First-principles data

Ni₂Cu (#139) / LDA (VWN) / theoretical E_gap: 0.00 eV
Sn₄S₇Se (#160), +1.2% uniaxial strain parallel to [112̄0] / PBEsol / c: 17.86 Å / theoretical density: 4.546 g/cm3 / avg. NN distance r_NN: 2.580 Å / min. Se–1NN distance: 2.687 Å / longest center-to-vertex distance in the Se coordination polyhedron: 2.698 Å / average transverse strain: -0.265 %
MnCl₂ (#164) / rev-vdW-DF2 (remark: not the ground state) / maximum local spin moment: 4.435 μ_B / ΔE (vs. R3̄m phase): -0.53 meV atom⁻¹
Y₃Ni₁₃B₂ (#191), +1.5% biaxial (0001) strain at constant perpendicular cell length / PBEsol / magnetic moment: 0.06 μ_B/atom; vs lab value: unstrained Y3Ni13B2 (phase not stated): saturation moment per atom 0.0139 μB (5 K, in 5 T, weak ferromagnetism)
HfZr₃O₈ (#111), -3% biaxial (110) strain at constant perpendicular cell length / PBEsol / mean high-frequency relative permittivity: 5.567 / orientationally averaged refractive index in the long-wavelength limit: 2.360
CsCl-type NiMn / PBEsol / average volume per atom: 11.8 A^3/atom; vs lab value: volume 13.23 Å³/atom (diffraction)
Pb₂ZrSnO₆ (#25), -0.75% uniaxial strain parallel to [100] / SevenNet-0 (machine-learned potential) / strain energy per atom: 0.502 meV atom⁻¹ / uniaxial stress (tension positive): -1.455 GPa
YSc₂InN₄ (#10), (001) in-plane biaxial strain of +1.5% / PBEsol / unit-cell edge length a: 5.697 Å / unit-cell parameter b: 3.319 Å / c: 5.654 Å / theoretical density: 5.792 g/cm3 / avg. NN distance r_NN: 2.287 Å / min. N–1NN distance: 2.247 Å